First-principles data

MgLiRbCl4 in I4mm
functional: DFT-r2SCAN
density: 2.243 g/cm³
mean distance to the nearest neighbour: 2.463 Å
lattice constant a: 4.750 Å
lattice constant c: 16.97 Å
mean distance from the Li site to its 9 nearest neighbours: 3.485 Å

β-MoGe2 in I4/mmm, -1.6% uniaxial strain along [001]
functional: DFT-HSE06
density of states within about 0.2 eV of the Fermi level: 0.059 states/eV per atom
energy relative to the unstrained cell: 4.689 meV/atom
uniaxial stress, positive in tension: -6.486 GPa

CuGeSbTe in R3m, strained +2.4% in shear between [0001] and [11-20]
functional: PET-OMAD-S (machine-learned potential)
remark: without LO-TO splitting
highest zone-center phonon frequency: 231 cm⁻¹

Al (aluminum) in P6/mmm
functional: DFT-HSE06
volume: 16.9 Å³ per atom
experiment: Al (Fm-3m): volume = 16.41 Å³/atom (diffraction)